Q: What does r²SCAN give for CoZrHf₂ (Cmc2₁, orthorhombic) (-1.6% uniaxial strain parallel to [100])?
A: The unit-cell parameter a is 3.146 Å, the lattice constant b is 10.76 Å, the unit-cell parameter c is 9.072 Å, the ρ is 10.97 g/cm^3, the avg. NN distance r_NN is 2.561 Å and the shortest Zr–X distance (X in the first shell) is 2.557 Å.

Task: estimate the r²SCAN result for PtNiSi2 (Pm).
Answer: unit-cell parameter a 5.358 Å, lattice constant b 3.462 Å, unit-cell parameter c 11.66 Å, ρ 9.520 g/cm^3, avg. NN distance r_NN 2.331 Å and lattice angle β of the conventional cell 90.15 °

Task: estimate the r²SCAN result for YHfFe2CGe2 (Cm).
Answer: unit-cell parameter a 10.40 Å, lattice constant b 3.811 Å, unit-cell parameter c 6.613 Å, ρ 8.572 g/cm^3, avg. NN distance r_NN 2.128 Å and lattice angle β of the conventional cell 127.5 °

Task: estimate the r²SCAN result for TaOsAgO6 (P312) (+1% biaxial strain in the (0001) plane).
Answer: unit-cell parameter a 5.280 Å, unit-cell parameter c 4.752 Å, ρ 8.323 g/cm^3, avg. NN distance r_NN 2.004 Å, shortest Ag–X distance (X in the first shell) 2.371 Å and longest Ag–X distance (X = first-shell neighbor) 2.371 Å

Q: What does r²SCAN give for YBiO4 (I41/amd) (-2.4% biaxial strain in the (001) plane)?
A: The unit-cell parameter a is 7.137 Å, the unit-cell parameter c is 7.110 Å, the ρ is 6.638 g/cm^3, the avg. NN distance r_NN is 2.031 Å, the shortest O–X distance (X in the first shell) is 1.989 Å and the longest O–X distance (X = first-shell neighbor) is 1.989 Å.

Q: What does r²SCAN give for GaAlCu₃NiHf₂ (P3m1, trigonal) (biaxially strained by +1.5% in the (0001) plane)?
A: The unit-cell parameter a is 4.201 Å, the unit-cell parameter c is 15.67 Å, the ρ is 9.749 g/cm^3, the avg. NN distance r_NN is 2.531 Å, the shortest Ga–X distance (X in the first shell) is 2.493 Å and the longest Ga–X distance (X = first-shell neighbor) is 2.556 Å.

Q: What does r²SCAN give for Ru₃NbO₈ (C2/m, monoclinic) (at 10 GPa)?
A: The unit-cell parameter a is 9.066 Å, the lattice constant b is 6.077 Å, the unit-cell parameter c is 4.564 Å, the ρ is 6.923 g/cm^3, the avg. NN distance r_NN is 1.941 Å and the shortest Nb–X distance (X in the first shell) is 1.957 Å.

Q: What does GGA-PBEsol give for Ti4Mn3Ru (Pmmm) (-0.8% biaxial strain in the (001) plane)?
A: The unit-cell parameter a is 2.950 Å, the lattice constant b is 4.183 Å, the unit-cell parameter c is 8.438 Å, the ρ is 7.293 g/cm^3, the avg. NN distance r_NN is 2.543 Å and the shortest Ru–X distance (X in the first shell) is 2.560 Å.

Task: estimate the r2SCAN+D3(BJ) result for C₅H₅NO₃S (P2₁/c, monoclinic) (at 4 GPa).
Answer: unit-cell parameter a 4.903 Å, lattice constant b 14.40 Å, unit-cell parameter c 7.590 Å, ρ 2.115 g/cm^3, avg. NN distance r_NN 1.192 Å and shortest C–X distance (X in the first shell) 1.072 Å
In experiments on C5H5NO3S (P21/c), a = 5.428 Å (single crystal, 298 K, single-crystal X-ray diffraction, on the paper's own axes).

Task: estimate the rVV10 result for C₁₆H₄Cl₄N₄ (P1̄, triclinic) (at 1.5 GPa).
Answer: unit-cell parameter a 5.607 Å, lattice constant b 6.126 Å, unit-cell parameter c 9.822 Å, ρ 2.038 g/cm^3 and avg. NN distance r_NN 1.327 Å

Task: estimate the r²SCAN result for Mo₈Ti (I4/mmm, tetragonal).
Answer: unit-cell parameter a 9.453 Å, unit-cell parameter c 3.149 Å, ρ 9.623 g/cm^3 and avg. NN distance r_NN 2.710 Å

Q: What does r²SCAN give for SrGa2 (P6/mmm) (+3% uniaxial strain along [1-100])?
A: The unit-cell parameter a is 4.400 Å, the unit-cell parameter c is 4.763 Å, the ρ is 4.804 g/cm^3, the avg. NN distance r_NN is 2.820 Å, the shortest Sr–X distance (X in the first shell) is 3.448 Å and the longest Sr–X distance (X = first-shell neighbor) is 3.503 Å.
As measured, unstrained SrGa2 (AlB2 type, P6/mmm) has a = 4.345 Å.

Task: estimate the r²SCAN result for La₄PSe₃ (I4/mmm, tetragonal) (biaxially strained by +2.25% in the (001) plane).
Answer: unit-cell parameter a 6.231 Å, unit-cell parameter c 12.13 Å, ρ 5.809 g/cm^3, avg. NN distance r_NN 3.001 Å, shortest Se–X distance (X in the first shell) 3.032 Å and longest Se–X distance (X = first-shell neighbor) 3.144 Å

Q: What does GGA-PBEsol give for delafossite InCuO₂ (R3̄m, rhombohedral) (-0.5% uniaxial strain parallel to [11̄00])?
A: The unit-cell parameter a is 3.299 Å, the unit-cell parameter c is 17.33 Å, the ρ is 6.395 g/cm^3, the avg. NN distance r_NN is 1.914 Å, the shortest O–X distance (X in the first shell) is 1.825 Å and the longest O–X distance (X = first-shell neighbor) is 1.825 Å.
As measured, unstrained InCuO2 (delafossite, R-3m) has a = 3.292, c = 17.388 Å.

Task: estimate the r²SCAN result for MnPdCoFe₃ (P3m1, trigonal) (at 20 GPa).
Answer: unit-cell parameter a 4.007 Å, unit-cell parameter c 4.972 Å, ρ 9.312 g/cm^3, avg. NN distance r_NN 2.404 Å, shortest Mn–X distance (X in the first shell) 2.449 Å and longest Mn–X distance (X = first-shell neighbor) 2.951 Å

Q: What does HSE give for TiMoZrHfO₈ (P222, orthorhombic) (-0.8% uniaxial strain parallel to [010])?
A: The unit-cell parameter a is 4.928 Å, the lattice constant b is 5.018 Å, the unit-cell parameter c is 5.079 Å, the ρ is 7.158 g/cm^3, the avg. NN distance r_NN is 1.952 Å and the shortest O–X distance (X in the first shell) is 1.864 Å.